SCAN run on AlB2-type ZrB2 finished: mean atomic volume = 10.2 Å³/atom [experimental value: volume 10.18 Å³/atom (diffraction)]
HSE06+D3(BJ) run on As2Sb2S3Te3 (space group P2/m) finished: theoretical E_gap = 0.00 eV
PET-MAD-S 1.6+D3(BJ) (machine-learned potential) run on B3Al5Sb7As (space group R3m) finished: c44 = 35.20 GPa, Hill-averaged Poisson ratio = 0.261, empirically estimated Vickers hardness = 5.799 GPa, longitudinal wave velocity of the polycrystalline aggregate = 4.997 km/s, shear sound speed (polycrystalline) = 2.844 km/s, Θ_D (elastic) = 326.6 K
SCAN run on GaAl4Sb5 (gallium aluminum antimonide) (space group I-4m2) finished: formation energy from the elements = -0.20 eV/atom
PET-OMat-S (machine-learned potential) run on La2Ni4GaAl3 (space group P-4m2) (remark: without LO-TO splitting) finished: top zone-centre optical mode = 314 cm⁻¹
TPSS run on Cd2Mn2SSe3 (space group P1), ε = +2.4% along [001], all other strain components zero finished: conduction-band effective mass = 0.19 m_e
r²SCAN run on double perovskite Sr2AlTaO6 (space group Fm-3m), -1% uniaxial strain along [110] finished: median optical excitation energy = 9.798 eV, E(ε) − E(0) = 1.234 meV per atom, uniaxial stress (tension positive) = -3.127 GPa
GGA-PBEsol run on Sr6CSeCl6 (space group P4/mmm), on the lattice of Sr6CTeCl6 finished: VRH shear modulus G = 19.33 GPa, Hill Young's modulus E_H = 47.54 GPa, c11 = 67.83 GPa, c12 = 8.15 GPa, c13 = 9.53 GPa, c33 = 73.96 GPa
r²SCAN run on Nb5Ni2 (space group I4/mmm), at 16 GPa finished: D(E) averaged from about 0.2 eV below to about 0.2 eV above E_F = 0.907 states/eV per atom
GGA-PBEsol run on Mg7S5Se2 (space group R-3m), -1.6% (0001) biaxial strain finished: conduction-band effective mass = 0.33 m_e
SevenNet-0 (machine-learned potential) run on intermetallic Sc4AgNi2Zn (space group R-3m) finished: formation energy from the elements = -0.41 eV/atom
r²SCAN run on Hf2Cu2SnSiAs2 (space group P-4m2) finished: formation energy from the elements = -0.46 eV/atom
PET-OMAD-S+D3(BJ) (machine-learned potential) run on CF5NS2 (space group P-1), pressurized to 4.5 GPa finished: mean atomic volume = 11.8 Å³/atom [experimental value: CF5NS2 (P-1) at ambient pressure: volume 15.72 Å³/atom (diffraction)]
PET-OMAD-S+D3(BJ) (machine-learned potential) run on C14H14N4O4 (space group P-1), +4.5% (100) biaxial strain finished: mean atomic volume = 9.2 Å³/atom [experimental value: unstrained C14H14N4O4 (P-1): volume 9.93 Å³/atom (298 K, diffraction)]
PET-OMAD-S (machine-learned potential) run on PbZn2Se2Te (space group Immm) finished: lowest zone-center optical phonon frequency (negative if imaginary) = -120.7 cm⁻¹
r²SCAN run on intermetallic SrCaRh2In8 (space group Pmm2) finished: crystal density = 7.334 g/cm3, avg. NN distance r_NN = 2.814 Å, a-axis lattice constant = 4.318 Å, lattice constant b = 8.679 Å, unit-cell edge length c = 7.564 Å, mean bond length between the Rh site and its 9 nearest neighbours = 2.827 Å
SevenNet-l3i5 (machine-learned potential) run on K2Pb2AsP (space group R3m) finished: bulk modulus K = 19 GPa
LDA run on intermetallic MnNi2Ga (space group P4/mmm) finished: magnetic moment per atom = 1.03 μ_B/atom [experimental value: MnNi2Ga (Fm-3m): saturation moment per atom 1 μB (bulk samples)]
GGA-PBEsol run on wurtzite ZnO finished: conduction-band effective mass = 0.14 m_e [experimental value: electron mass 0.24 mₑ]
r²SCAN run on Ba5Se4Te (space group I4/m) finished: theoretical smallest valence-to-conduction band gap at the same k-point = 2.344 eV
WC run on Mg5SeTe4 (space group I-4) (remark: doubtful: it includes the strain energy of another functional's geometry) finished: formation energy from the elements = -0.91 eV/atom
HSE run on chalcopyrite CdGeP2 (space group I-42d), ε_biax = +4.5% in the (001) plane, all other strains zero finished: theoretical smallest valence-to-conduction band gap at the same k-point = 1.039 eV, E(ε) − E(0) = 42.37 meV per atom, average in-plane stress (tensile positive) = 6.174 GPa [experimental value: unstrained CdGeP2 (chalcopyrite, I-42d): band gap 1.72 eV (298 K, direct)]
r²SCAN run on brookite TiO2 (space group Pbca), +0.75% (001) biaxial strain finished: distance from Ti to its farthest first-shell neighbor = 2.052 Å, relative change in the (001) interplanar spacing = -0.725 %
MACE-MPA-0 (machine-learned potential) run on intermetallic Ti2Rh2MgZn (space group C2/m) finished: formation energy from the elements = -0.53 eV/atom